First-principles data

Compound, Symmetry, System, observed, Theory, Volume [Å³ per atom]
KMg2BO3F2, R32, -, -, GGA-PBEsol, 16
Mn5Pd, Amm2, -, -, GGA-PBEsol, 11
ordered K0.5Na0.5AlGe, P4mm, at 2 GPa, -, r²SCAN, 22
A15 Nb3Al, Pm-3n, at 3 GPa, -, PET-OMAD-S (machine-learned potential), 17
WMn2Ge, P4/mmm, +1.5% biaxial strain in the (001) plane, -, r2SCAN-L, 13
Au4Ag4Ge, I4/mmm, -, -, r²SCAN, 17
Cs4TaNb3N8, P-4, -, -, r²SCAN, 21
P4S9, P21/c, +2% uniaxial strain along [100], unstrained P4S9 (P21/c): volume = 25.03 Å³/atom (diffraction), HSE06+D3(BJ), 24